Calculated properties

## MnNb₃O₆ (#182)
r2SCAN meta-GGA results
incompressibility: 132 GPa

## Cs₄Fe₅Ge₄Si₃O₂₄ (#2)
r²SCAN+U results
incompressibility: 36 GPa

## Hf₅Tl₂B₈ (#187)
r2SCAN meta-GGA results
incompressibility: 167 GPa

## ZnMo₂O₄ (#57)
r²SCAN+U results
incompressibility: 164 GPa

## Sr8Cu4(AsO4)7(CO3)F (Pm)
r²SCAN+U results
incompressibility: 63 GPa

## Ti₂FeCo₃ (#166)
r2SCAN meta-GGA results
incompressibility: 164 GPa

## Ag2PbAl2Sn3S8 (P21/c)
r²SCAN+rVV10 results
incompressibility: 42 GPa

## ZnGa2SiP4 (I-42m)
r2SCAN meta-GGA results
incompressibility: 91 GPa

## RuBe₃ (#194)
r2SCAN meta-GGA results
incompressibility: 175 GPa

## K₇BaW₈O₂₄ (#221)
r2SCAN meta-GGA results
incompressibility: 223 GPa

## BaIr₂Zn₃ (#191)
r2SCAN meta-GGA results
incompressibility: 108 GPa

## MnGa₃Nb₁₁WO₃₆ (#1)
r2SCAN meta-GGA results
incompressibility: 98 GPa

## Cs3In2AlTe6 (I4/mcm)
r²SCAN+rVV10 results
incompressibility: 20 GPa

## Sr₄MgSiTe₂Se (#194)
r²SCAN+rVV10 results
incompressibility: 41 GPa

## TaGaSb (#129)
DFT (PBEsol) results
incompressibility: 138 GPa

## KTaN₂ (#122)
r2SCAN meta-GGA results
incompressibility: 59 GPa

## Cr₂AuB₂ (#119)
r2SCAN meta-GGA results
incompressibility: 198 GPa

## Zn₂Pt₃O₈ (#212)
r2SCAN meta-GGA results
incompressibility: 143 GPa

## RbKBa5Nb8O26 (P4/mmm)
r2SCAN meta-GGA results
incompressibility: 67 GPa

## nickel monosilicide (#191)
r2SCAN meta-GGA results
incompressibility: 182 GPa
experiment: NiSi (Pnma): bulk modulus = 165 GPa (powder, 300 K, synchrotron X-ray diffraction in a diamond anvil cell)

## NaHf₃TaC₃Se₂ (#160)
r2SCAN meta-GGA results
incompressibility: 139 GPa

## LiCaAlN₂ (#26)
r2SCAN meta-GGA results
incompressibility: 112 GPa

## CsPt₂Cd₃ (#191)
r2SCAN meta-GGA results
incompressibility: 62 GPa

## MoSn16Ge15Si31As (P1)
r2SCAN meta-GGA results
incompressibility: 71 GPa